Q: What does GAM give for Al2Cu3CoHf2 [P3m1] (-0.8% axial strain in the [11-20] direction)?
A: The electronic DOS in a window of about ±0.2 eV centered on the Fermi energy is 0.575 states/eV per atom, the strain-induced change in total energy is 0.603 meV atom⁻¹ and the uniaxial tensile stress (negative in compression) is -1.505 GPa.

Q: What does DFT-PBEsol give for AgCu [P4/mmm] (-2% uniaxial strain along [100])?
A: The strain-induced change in total energy is 1.903 meV atom⁻¹.

Task: estimate the DFT-PBEsol result for Na2Ge4O9 [Pca21].
Answer: lowest zone-center optical phonon frequency (negative if imaginary) 24.41 cm^-1, average electronic part of the relative permittivity 3.355 and n_avg (long-wavelength limit, mean over directions) 1.832
In the lab, Na2Ge4O9 (P63/m) shows a refractive index of 1.773 (single crystal, along c).

Task: estimate the DFT-PBEsol result for CuPt2Si [Fmmm].
Answer: mean atomic volume 13.5 Å3/atom

Q: What does DFT-PBEsol give for Pd2FeTi [I4/mmm]?
A: The electronic DOS in a window of about ±0.2 eV centered on the Fermi energy is 0.694 states/eV per atom, the avg. Fermi velocity vF is 3.603 10⁵ m/s, the near-EF spin polarization is -45.20 %, the polycrystalline shear modulus in the Voigt-Reuss-Hill approximation is 89.52 GPa, the VRH Young's modulus is 232.2 GPa and the C11 is 254.9 GPa.

Task: estimate the hybrid DFT (HSE06) result for Sc2Sr2O5 [P4/mmm] (ε_biax = -2.25% in the (100) plane).
Answer: c lattice constant 7.675 Å, mass per unit volume 4.517 g/cm3, ⟨dNN⟩ 2.163 Å, shortest Sc–neighbor distance in the first coordination shell 1.928 Å, d_max from Sc to its first coordination shell 2.092 Å and (100) out-of-plane strain 2.487 %

Task: estimate the Stillinger-Weber (force field) result for Hg4ZnS2Se3 [Imm2].
Answer: bulk modulus B0 60 GPa

Q: What does PET-OMat-S (machine-learned potential) give for AlB5N6 [P3m1] (at 9 gigapascals)?
A: The mean atomic volume is 6.5 Å3/atom.

Q: What does r2SCAN+rVV10 give for CBr3F3Ge [C2/m] (at 2 gigapascals)?
A: The calculated direct band gap is 3.665 eV.

Task: estimate the WC result for TlKO [C2/m].
Answer: hole eff. mass (directional harmonic avg.) 1.530 m_e

Task: estimate the GW (G0W0 from r2SCAN) result for Rb2PbHfSe4 [P-1] (P2/m order).
Answer: calculated E_gap 1.60 eV

Q: What does hybrid DFT (HSE06) give for WC-type NbN [P-6m2] (+3% shear strain between [11-20] and [1-100])?
A: The calculated E_gap is 0.00 eV.
Measurements on unstrained NbN (Fm-3m) find a band gap of 0 eV (a metal, no gap).

Task: estimate the DFT (r2SCAN) result for cubic YOH [F-43m].
Answer: formation enthalpy -2.54 eV/atom

Q: What does rSCAN give for MgBa4O5 [I4/m] (remark: doubtful)?
A: The hole eff. mass (directional harmonic avg.) is 1.006 m_e.

Task: estimate the DFT (LDA) result for NiIr8 [I4/mmm] ([100] axis strained by +1.5%, remaining dimensions unchanged).
Answer: electronic DOS in a window of about ±0.2 eV centered on the Fermi energy 1.115 states/eV per atom

Q: What does DFT (LDA) give for Co2Fe3Rh2Ir [Fmmm]?
A: The net spin moment is 1.14 μ_B/atom.